First-principles data

monoclinic Cu2GeS3 [Cc]; PBEsol; calculated bandgap: 0.13 eV; vs measured: band gap = 1.59 eV (exciton photoluminescence)
lanthanum hexaboride [#221]; PBE0; calculated bandgap: 0.00 eV
Ga2Sn2S5 [#33]; B3LYP; calculated bandgap: 3.03 eV; vs measured: Ga2Sn2S5 (orthorhombic): band gap = 2.02 eV
cubic vanadium monoxide, lattice parameters and atomic positions from r2SCAN+U; PBEsol-1/2; calculated bandgap: 0.28 eV
Na2ZnGe2S6 [#9], at the r²SCAN equilibrium geometry; DD-RSH-CAM with spin-orbit coupling; calculated bandgap: 4.47 eV; vs measured: band gap = 3.25 eV
zircon-type lutetium orthovanadate, at the r²SCAN equilibrium geometry; TASK; calculated bandgap: 3.80 eV; vs measured: band gap = 3.87 eV (luminescence excitation spectra)
SrHI3O9 [#14]; B3LYP; calculated bandgap: 5.07 eV
olivine-type Tm2ZnS4; r²SCANh (remark: 4f levels left out); calculated bandgap: 3.38 eV; vs measured: band gap = 3.6 eV (olivine type)
Ga4SnS7 [#7], at the r²SCAN equilibrium geometry; G0W0 from HSE06; calculated bandgap: 3.97 eV; vs measured: band gap = 3.1 eV (monoclinic)
CsTmZnTe3 [#63], based on the r²SCAN-rVV10 crystal structure; HSE06 (remark: 4f levels left out); calculated bandgap: 2.09 eV
ruthenium diselenide [#205], at the r²SCAN equilibrium geometry; LC-ωPBE; calculated bandgap: 5.87 eV; vs measured: band gap = 0.9 eV
bismuth oxyselenide [#139], at the r²SCAN equilibrium geometry; HSE06 with spin-orbit coupling; calculated bandgap: 0.83 eV
K3Cr2P3S12 [P21/c], on the r2SCAN+rVV10 structure; B3LYP; calculated bandgap: 3.48 eV
Cs2PdSe8 [#142], based on the r²SCAN-rVV10 crystal structure; HSE06 with spin-orbit coupling; calculated bandgap: 2.04 eV
klockmannite copper(II) selenide, at the r²SCAN equilibrium geometry; mTASK; calculated bandgap: 0.00 eV
CsTa3O6(SeO3)2 [#164], at the r²SCAN equilibrium geometry; QSGW; calculated bandgap: 6.02 eV